Simulation summary

Compound	Symmetry	Case	experimental value	Functional	Result
pyrochlore V2Lu2O7	Fd-3m, #227	-	net moment 0.176 μB/atom (at 5 K, by magnetisation measurements, on a polycrystal)	r2SCAN+U	magnetic moment 0.2 Bohr magnetons per atom
Ca4As2Se	Fd-3m, #227	-	-	r2SCAN+rVV10	single-axis rms displacement u_rms (Ca, 0 K) 0.055 Å; single-axis rms displacement u_rms (As, 0 K) 0.047 Å; single-axis rms displacement u_rms (Se, 0 K) 0.050 Å
GaInCu2Te4	I-4, #82	-	-	r2SCAN+rVV10	centroid of the Cu-projected phonon DOS 126 cm-1; centroid of the In-projected phonon DOS 118 cm-1; centroid of the Ga-projected phonon DOS 159 cm-1; centroid of the Te-projected phonon DOS 118 cm-1
Sr2Nb2O7 (strontium pyroniobate)	C2/m, #12	-	-	DFT (r2SCAN)	electron–LO-phonon coupling constant α_e 7.14; Fröhlich α (holes) 5.67; mean polar LO phonon energy 55 meV
Sc2PbS4	Pnma, #62	-	-	DFT (r2SCAN)	wavenumber of the most intense infrared band 276 cm-1; IR intensity of the most intense mode 862 km/mol; total IR intensity 5935 km/mol; ω_LO,max 385 cm-1
chalcopyrite-type CuPN2	-	conduction-band electrons	-	r2SCAN + spin-orbit coupling	S (300 K, doping 1e+18 cm⁻³) -383 μV K⁻¹; S (300 K, doping 1e+19 cm⁻³) -194 μV K⁻¹; S (300 K, doping 1e+20 cm⁻³) -60 μV K⁻¹
InBa2O3Br	P4/nmm, #129	-	-	DFT (r2SCAN)	single-axis rms displacement u_rms (Ba, 0 K) 0.038 Å; single-axis rms displacement u_rms (In, 0 K) 0.033 Å; single-axis rms displacement u_rms (O, 0 K) 0.068 Å; single-axis rms displacement u_rms (Br, 0 K) 0.048 Å
CsHoCdTe3	Cmcm	-	-	r2SCAN+rVV10 and r2SCAN	mean polar LO phonon energy 16 meV
RuNd2NaO6	P2_1/c, #14	-	-	r2SCAN and HSE06	high-frequency dielectric constant 4.69; vibrational part of the static dielectric constant 12.7; refractive index 2.17; birefringence 0.067; reflectivity below the band gap 0.136; electronic polarisability 17.0 Å³ per formula unit
Sr-celsian (strontium aluminosilicate)	C2/c, #15	-	-	DFT (r2SCAN)	rms vibrational amplitude of Si in the a direction at 298 K 0.077 Å; r.m.s. amplitude of vibration of silicon parallel to the b axis at 298 K 0.083 Å; root-mean-square displacement of silicon along the c axis at 298 K 0.077 Å; rms vibrational amplitude of O in the a direction at 298 K 0.107 Å; r.m.s. amplitude of vibration of oxygen parallel to the b axis at 298 K 0.110 Å; root-mean-square displacement of oxygen along the c axis at 298 K 0.103 Å
Al2SnS4	Cccm	holes	-	HSE06 + spin-orbit coupling	S (600 K, doping 1e+18 cm⁻³) 535 μV K⁻¹; S (600 K, doping 1e+19 cm⁻³) 342 μV K⁻¹; S (600 K, doping 1e+20 cm⁻³) 183 μV K⁻¹; S (600 K, doping 1e+21 cm⁻³) 70 μV K⁻¹
Hg5TlCl11	C2/m, #12	-	-	r2SCAN+rVV10	maximum phonon frequency 358 cm-1; highest long-wavelength LO phonon frequency ω_LO 358 cm-1; arithmetic mean of the phonon frequencies 126 cm-1; Debye characteristic temperature from the first moment of the phonon spectrum 242 K; maximum phonon gap width Δω_max 102 cm-1; zero-point vibrational energy 23.5 meV/atom